Simulation summary

## Ca3GeO (Imma), +2% uniaxial strain parallel to [100]
HSE03 results
computed smallest direct gap: 0.412 eV
expt.: Ca3GeO (Imma): optical gap 0.8 eV (from a Tauc plot for a direct gap, at room temperature, by diffuse reflectance, on a pressed powder)

## AlB2-type plutonium diboride (P6/mmm)
r2SCAN results
remark: not the ground state
computed band gap: 0.00 eV

## V4Pd (Fmmm), at a pressure of 12 GPa
r2SCAN results
longest distance from V to its first shell of neighbours: 3.037 Å
change in volume: -5.246 %

## LaPt2Zn3 (P6/mmm)
rMS-RPBEl results
remark: doubtful: it includes the strain energy of another functional's geometry
energy of formation: -0.72 eV per atom